Task: estimate the r²SCAN result for ordered W<sub>0.125</sub>Mo<sub>0.875</sub>N in P3m1, #156.
Answer: cell volume per atom 10.1 Å³ per atom

Q: What does SevenNet-0 (machine-learned potential) give for NbCu in R-3m?
A: The lowest ω<sub>opt</sub>(Γ) (< 0 if imaginary) is 81.62 cm⁻¹.

Task: estimate the GGA-PBE result for VWO<sub>5</sub> in I4mm, #107 (remark: doubtful: it includes the strain energy of another functional's geometry).
Answer: formation energy per atom -2.10 eV per atom

Q: What does LDA give for In2Al2PSb3 in R3m?
A: The formation energy per atom is -0.12 eV per atom.

Task: estimate the rVV10 result for YNbO4 in P-4m2 (at 6 GPa).
Answer: calculated smallest direct gap 2.174 eV
In the lab, YNbO4 (monoclinic fergusonite, C2/c) at ambient pressure shows a band gap of 4.56 eV (powder, 300 K, diffuse reflectance).

Q: What does GGA-PBEsol give for Te in Pm-3m, #221 (at 4 GPa)?
A: The unit-cell parameter a is 3.080 angstrom, the theoretical density is 7.250 g/cm^3, the mean nearest-neighbour distance is 3.080 angstrom and the shortest Te nearest-neighbor distance is 3.080 angstrom.
Experimentally, Te (hcp) at ambient pressure has a density of 6240 kg/m³, or 6.24 g/cm³.

Task: estimate the GLLB-SC result for YScGa<sub>4</sub>N<sub>6</sub> in Cm, #8 (biaxial ε<sub>∥</sub> = +1.2%, (001) plane).
Answer: electron effective mass m* 0.38 m_e

Task: estimate the GGA-PBE result for ScBi2AlO6 in R3.
Answer: cell volume per atom 13.6 Å³ per atom

Task: estimate the HSE06@PBE result for BiTeCl in P63mc (+4.5% biaxial strain in the (0001) plane, other dimensions held).
Answer: calculated smallest direct gap 1.557 eV
As measured, unstrained BiTeCl (polar hexagonal layered, P63mc) has a band gap of 0.7 eV (optical spectroscopy).

Task: estimate the PBEsol+D3(BJ)-ATM result for rock-salt MgS in Fm-3m (at 10 GPa).
Answer: cell volume per atom 15.3 Å³ per atom
When MgS (Fm-3m) at ambient pressure is measured, the volume is 17.61 Å³/atom (diffraction).

Task: estimate the MACE-MPA-0 (machine-learned potential) result for MgCd<sub>5</sub>S<sub>3</sub>Se<sub>3</sub> in Pm, #6.
Answer: formation energy per atom -0.74 eV per atom

Task: estimate the GGA-PBEsol result for GaAl<sub>5</sub>N<sub>3</sub>P<sub>3</sub> in Cm, #8 (biaxial ε<sub>∥</sub> = -0.5%, (001) plane).
Answer: electron effective mass m* 0.27 m_e

Task: estimate the LDA result for TiCu in P-6m2, #187.
Answer: density of electronic states g(E) within roughly 0.2 eV on either side of the Fermi level 0.989 states/eV per atom and mean Fermi velocity ⟨v<sub>F</sub>⟩ 3.090 10⁵ m/s

Q: What does PBE+D3(BJ) give for Cd2STe in P63mc (P3m1 order with 50% unlike pairs) (remark: doubtful: the gap is so narrow that the bands may be crossed or inverted)?
A: The calculated E<sub>g</sub> is 0.12 eV.

Q: What does LDA give for ZrTi<sub>3</sub>Si<sub>2</sub>Ge<sub>2</sub> in Pm, #6?
A: The density of electronic states g(E) within roughly 0.2 eV on either side of the Fermi level is 0.435 states/eV per atom.

Task: estimate the GGA-PBE result for MgCu2 in Fd-3m (at 15 GPa).
Answer: cell volume per atom 13.0 Å³ per atom
As measured, MgCu2 (Fd-3m) at ambient pressure has a volume of 14.42 Å³/atom (diffraction).